Calculated properties

gaseous InCl(NH3), name: amminechloroindium / ωB97M-V//ωB97X-D3(BJ) / spin multiplicity of the ground state 1
a-InGaZnO (In:Ga:Zn = 1:1:4), Zn atom (bonded to 4 O; 3.43 Å from the defect) at an O vacancy holding one H (charge +1; as H on metal; the missing O was bonded to 1 Ga and 2 Zn; nearest metals Ga at 1.7 Å, Zn at 1.9 Å, Zn at 2.9 Å, Ga at 3.4 Å and Zn at 3.4 Å) / LAK on r2SCAN geometries (remark: such values missed their lab check; a learned potential made the glass; the sign means little, as η is near 1) / nuclear quadrupole coupling constant C_Q of ⁶⁷Zn 23.6 MHz
cubic CeO$_{2}$ (Fm-3m, #225), fluorite structure, uniaxial tension along [110], all other stress components relaxed / r2SCAN meta-GGA / lateral strain ε$_{lat}$ parallel to [001] at 1% axial extension -0.1 % / lateral strain ε$_{lat}$ parallel to [001] at 2.5% axial extension -0.3 % / lateral strain ε$_{lat}$ parallel to [001] at 5% axial extension -0.6 % / lateral strain ε$_{lat}$ parallel to [001] at 7.5% axial extension -0.8 % / lateral strain ε$_{lat}$ parallel to [001] at 10% axial extension -1.0 % / lateral strain ε$_{lat}$ parallel to [001] at 12.5% axial extension -1.2 %
2H-MoTe$_{2}$, tin atom occupying a tellurium lattice site (SnTe) / G0W0 from r2SCAN + r2SCAN+rVV10 relaxation energies (remark: not converged with the cell's size; not checked against measurements) / charge-state transition level (0/-1) referenced to the VBM 0.60 eV
gas-phase reaction TiCl(NH2)3 → Ti(NH2)3 + Cl / a collision-limit estimate on CCSD(T)//PBE0-D3(BJ) (remark: not checked against measurements) / common logarithm of an upper bound on the high-pressure-limit rate constant in s⁻¹ at 200 °C -31.5 / common logarithm of an upper bound on the high-pressure-limit rate constant in s⁻¹ at 300 °C -23.0 / common logarithm of an upper bound on the high-pressure-limit rate constant in s⁻¹ at 400 °C -17.1
the gas-phase reaction Al(CH3)3 + SiH(OSiH3)3 → Al(Si(OSiH3)3)(CH3)2 + CH4, second reactant: a molecular model of a hydride; surface modeled: silica / ωB97X-D3(BJ) (remark: the new group bends back onto the metal, which a surface may not allow) / interatomic distance R(Al-Si) of the newly created bond in the first product 2.45 Å / MBO of the newly formed Al–Si bond in product 1 0.83 / first product's Hirshfeld charge on aluminum 0.43 e
loss of one I from SiI$_{3}$OC(CH$_{3}$)(CHC(CH$_{3}$)(O))* to form SiI$_{2}$OC(CH$_{3}$)(CHC(CH$_{3}$)(O))* and I* on Si-terminated NiSi$_{2}$(111) / harmonic transition-state theory on RPBE//rev-vdW-DF2 / log10 of the site-normalized backward rate constant in s⁻¹ at unit coverages, 300 °C -0.9 / reactive sticking coefficient at 300 °C (log10) -10.8
gas-phase ion-pair formation e⁻ + PHMe2 → PMe2⁺ + H⁻ + e⁻ / ωB97M-V//ωB97X-D3(BJ) (remark: not checked against measurements) / thermochemical onset at 0 K 10.39 eV
gas-phase dissociative ionization e⁻ + Ti(OiPr) → Ti + OiPr⁺ (rearranged) + 2 e⁻ / CCSD(T)//ωB97X-D3(BJ) (remark: not checked against measurements; a ground state's spin is unsure) / thermochemical onset at 0 K 9.67 eV
gas-phase reaction WF6(AsH3) → WF6 + AsH3 / ωB97M-V//PBE0-D3(BJ) (remark: this method missed its lab check; a ligand is only loosely held) / bond strength as the dissociation enthalpy at T = 298 K 0.0 kJ/mol / reaction Gibbs free energy at 298 K and 1 bar -20 kJ/mol / reaction Gibbs free energy at 500 K and 1 bar -38 kJ/mol / reaction Gibbs free energy at 700 K and 1 bar -56 kJ/mol
monoclinic ZnGaInO$_{4}$ (P2/m, #10), lithium atom occupying a zinc lattice site (LiZn), no cation disorder, net spin moment per supercell 1 μB in charge state 0 and 0 μB in charge state -1 / r2SCAN meta-GGA (remark: depends on the cell's size; this method missed its lab check) / charge-state transition level (0/-1) referenced to the VBM 0.09 eV / charge-state transition level (0/-1) under the CBM 1.70 eV
a parallel bilayer of HfSe2 in AbC BcA stacking, sites lettered from the bottom, anions in capitals / rev-vdW-DF2 with spin-orbit coupling (remark: not checked against measurements) / valence band edge E$_{v}$ at the zone centre relative to the vacuum above the top surface -5.436 eV / proportion of the valence-band-edge state localised in layer 1 from the bottom 50 % / proportion of the valence-band-edge state localised in layer 2 from the bottom 50 % / E$_{CBM}$(M) − E$_{vac}$ (top side) -5.257 eV / contribution of layer 1 from the bottom to the conduction band minimum 50 % / contribution of layer 2 from the bottom to the conduction band minimum 50 %
single Cu atom on suspended single-layer 1T-HfSe$_{2}$ with one V_Se in the top face / HSE06+rVV10 on r2SCAN+rVV10 geometries (remark: not checked against measurements) / penetration barrier from above, relative to the landing site 1.16 eV / permeation barrier through the sheet from the lower side, relative to the adsorption site where the atom lands 0.42 eV
hexagonal NiHf$_{6}$Sb$_{2}$ (P-62m, #189), r²SCAN geometry / r2SCAN + SOC + Boltzmann transport with a constant relaxation time (remark: the same calculation in r2SCAN missed its lab check on Hall coefficients for a constant mean free path; so anisotropic that a polycrystal's value can lie far from the mean) / low-field Hall coefficient R$_{0}$ for H ∥ a at T = 295 K -1.80 ×10⁻¹⁰ m³/C / low-field ordinary R$_{H}$ (295 K, H ∥ c) 54.3 ×10⁻¹⁰ m³/C / direction-averaged ordinary low-field Hall coefficient R$_{H}$ at 295 K (negative for electrons) 16.9 ×10⁻¹⁰ m³/C
m-ZrO$_{2}$, germanium atom occupying a zirconium lattice site (GeZr), charge 0, atom: Zr with 7 O at 2.04 to 2.29 Å, 3.8 Å from the defect / PBEsol ΔSCF on r2SCAN geometries (remark: such values missed their lab check, which had only other elements) / Zr 3d core-level shift relative to the perfect crystal 0.20 eV
gas-phase reaction SnCl3(NEtMe) → SnCl3 + NEtMe / a collision-limit estimate on ωB97M-V//PBE0-D3(BJ) (remark: not checked against measurements) / common logarithm of an upper bound on the high-pressure-limit rate constant in s⁻¹ at 200 °C -7.1 / common logarithm of an upper bound on the high-pressure-limit rate constant in s⁻¹ at 300 °C -2.5 / common logarithm of an upper bound on the high-pressure-limit rate constant in s⁻¹ at 400 °C 0.8
(Mg, Zr)-codoped w-AlN with Mg on 16.7% and Zr on 16.7% of cation sites, (0001) epitaxial film, -1% biaxial strain, alloy modeled by one Al$_{32}$Mg$_{8}$Zr$_{8}$N$_{48}$ SQS / r2SCAN+rVV10 / (Z*$_{11}$ + Z*$_{22}$)/2 of N, mean, with axis 3 along c -2.69 e / mean c-axis Born effective charge of N -2.85 e
5-atom Mo cluster on bare β-Mo$_{2}$N(001), most stable structure located, not reacted with the substrate / RPBE (remark: the same calculation in r2SCAN+rVV10 missed its lab check) / E$_{b}$/n relative to isolated adatoms (positive = attractive) 0.97 eV / detachment energy of one atom to an isolated adatom 1.10 eV / per-atom energy with the bulk metal as zero 1.40 eV / average binding energy per atom of the supported cluster, free-atom reference (positive = bound) 4.25 eV
a-InGaZnO (In:Ga:Zn = 1:1:2), O atom (bonded to 1 In, 1 Ga and 1 Zn; to 2 In, 1 Ga and 1 Zn without the defect; 2.41 Å from the defect) at an O vacancy (charge +2; the missing O was bonded to 2 In and 1 Ga; nearest metals In at 2.2 Å, Ga at 2.5 Å, In at 2.5 Å, Zn at 3.4 Å and In at 3.9 Å) / r2SCAN meta-GGA (remark: not checked against measurements; a learned potential made the glass; includes a lasting rearrangement of the glass; without the cell's charged background, about 0.2 eV higher per unit of positive charge; with the core hole its sign may differ) / initial-state O 1s binding energy relative to the average for oxygen in the defect-free film 0.15 eV / initial-state O 1s core-level binding energy shift relative to the same atom in the defect-free structure -0.10 eV
β-Si$_{3}$N$_{4}$ / RPBE//rev-vdW-DF2 (remark: not checked against measurements; has imaginary modes) / E$_{form}$ -0.88 eV/atom; vs expt.: formation enthalpy = -828 kJ/mol (powder, 298.15 K, fluorine combustion calorimetry)
substitutional tungsten on an palladium site in a-Pd$_{78}$Cu$_{6}$Si$_{16}$, average over sites / r2SCAN meta-GGA (remark: this method missed its lab check; a learned potential made the glass; some hops differ from the host atom's; sites were chosen for an easy hop of the host's atom) / ΔE$_{a}$ vs Pd self-diffusion, vacancy hop (barrier difference − binding) 0.28 eV
O-vacancy defect in a-In-Ga-Zn-O of metal composition In:Ga:Zn = 2:1:1 (atomic), 171-atom cell, configuration 8 / HSE06 (relaxed in HSE06) + transition-state theory with r2SCAN prefactors (remark: a learned potential made the glass; not checked against measurements) / Arrhenius activation energy of the defect diffusivity (q = +2, 100–400 °C) 1.58 eV / log10 D$_{0}$ (cm²/s), q = +2, 100–400 °C -2.1
the product complex of the gas-phase ligand exchange MoO2F2 + AlH(CH3)2 → MoH(O)2F + Al(CH3)2F, singlet / ωB97M-V//ωB97X-D3(BJ) (remark: not checked against measurements) / enthalpy minus the summed enthalpies of the isolated reactants, all at 298 K -181.7 kJ/mol
CrB-type AlHf (Cmcm, #63) / r2SCAN + SOC + Boltzmann transport (remark: the same calculation in r2SCAN missed its lab check) / phonon-limited electrical resistivity along a at 295 K 14.8 uOhm cm / b-axis phonon-limited resistivity at 295 K 41.9 uOhm cm / ρ$_{ph}$ along the c axis at 295 K 36.3 uOhm cm / average electrical resistivity over crystal directions at 295 K, phonon scattering only 25.2 uOhm cm
surface reaction CH$_{3}$C(CH)CH$_{3}$_ads → CH$_{3}$C(C)CH$_{3}$_ads + H_ads on single-crystal Ni(111) / harmonic transition-state theory on rev-vdW-DF2 (remark: this method missed its lab check on barriers) / log10 k$_{f}$(200 °C) in s⁻¹ 11.3 / log10 k$_{f}$(300 °C) in s⁻¹ 11.7 / log10 k$_{f}$(400 °C) in s⁻¹ 12.0 / log10 of the site-normalized backward rate constant in s⁻¹ at unit coverages, 300 °C 7.1
a-InGaZnO (In:Ga:Zn = 5:1:6), In atom (bonded to 6 O; 3.51 Å from the defect) at an O vacancy holding two H (charge 0; as two H on metals; the missing O was bonded to 1 In, 1 Ga and 1 Zn; nearest metals Zn at 1.9 Å, Ga at 1.9 Å, In at 2.3 Å, Zn at 3.4 Å and Zn at 3.5 Å) / r2SCAN meta-GGA (remark: not checked against measurements; a learned potential made the glass; with the core hole its sign may differ) / initial-state In 1s binding energy relative to the average for indium in the defect-free film -0.38 eV / initial-state In 1s core-level binding energy shift relative to the same atom in the defect-free structure -0.17 eV
Ge-doped polar orthorhombic Hf$_{0.5}$Zr$_{0.5}$O$_{2}$ (Pca2₁) with Ge on 6.25% of cation sites, single-domain (001) epitaxial film at +2% in-plane biaxial strain, single Hf$_{15}$Zr$_{15}$Ge$_{2}$O$_{64}$ SQS, 1 ∥ long axis, 3 ∥ polarization defined relative to the fluorite phase / GGA-PBEsol (remark: not checked against measurements) / elastic stiffness coefficient c11 (Voigt notation) 189 GPa / elastic stiffness coefficient c22 (Voigt notation) 341 GPa / elastic stiffness coefficient c33 (Voigt notation) 333 GPa / elastic stiffness coefficient c23 (Voigt notation) 116 GPa / elastic stiffness coefficient c13 (Voigt notation) 57 GPa / elastic stiffness coefficient c12 (Voigt notation) 62 GPa
gaseous SiH2(thf)⁺, doublet, cation of: dihydrido(tetrahydrofuran)silicon / ωB97X-D3(BJ) / Hirshfeld partial charge on silicon 0.45 e / Hirshfeld atomic charge of each terminal H bound to the Si centre -0.03 e / Hirshfeld charge on the tetrahydrofuran ligand 0.60 e / Hirshfeld spin population on the Si atom 0.79 / Hirshfeld spin density on each terminal H of the central Si atom 0.06 / Hirshfeld spin population on the tetrahydrofuran ligand 0.08
amorphous In-Zn-O with In:Zn = 1:1, Zn atom (bonded to 4 O; 2.92 Å from the defect) at interstitial H (charge -1; as H on metal; nearest metals In at 1.8 Å, Zn at 2.3 Å, Zn at 2.7 Å, Zn at 2.9 Å and Zn at 3.0 Å) / r2SCAN meta-GGA (remark: not checked against measurements; a learned potential made the glass; usually not the lowest form at this charge; includes a lasting rearrangement of the glass; without the cell's charged background, about 0.2 eV higher per unit of positive charge; with the core hole its sign may differ) / initial-state Zn 1s binding energy relative to the average for zinc in the defect-free film 0.15 eV / initial-state Zn 1s core-level binding energy shift relative to the same atom in the defect-free structure 0.03 eV
trigonal Ta$_{2}$N (P-31m, #162), manganese diffusing by the vacancy mechanism, substitutional on the Ta site, paired with a Ta vacancy, chemical potentials limited by the elemental phases or spontaneous vacancy formation, competing compounds neglected / PBEsol on r2SCAN geometries (remark: the same calculation in r2SCAN missed its lab check; diffusion in real samples may be far faster) / Ta-rich activation energy for diffusion via equilibrium vacancies 5.53 eV / N-rich activation energy for diffusion via equilibrium vacancies 3.94 eV
reaction Ti(HN(CH3)2)(N(CH3)2)2(NH2)(Cp)* → Ti(N(CH3)2)2(NH2)(Cp)* + HN(CH3)2* on N/Ti-terminated TiN(100) / rev-vdW-DF2 (remark: this method puts whole depositions too far uphill) / energy of reaction with all species adsorbed separately -1.73 eV
SiCl$_{2}$ adsorbed on the Si-terminated CoSi$_{2}$(111) surface precovered with 16.1 Si atoms/nm², supercell area of 1.12 nm² / rev-vdW-DF2 / net Bader charge of the adsorbate -0.06 e / adsorption-induced work function change -0.03 eV / highest unscaled harmonic adsorbate frequency ω$_{max}$ 511 cm⁻¹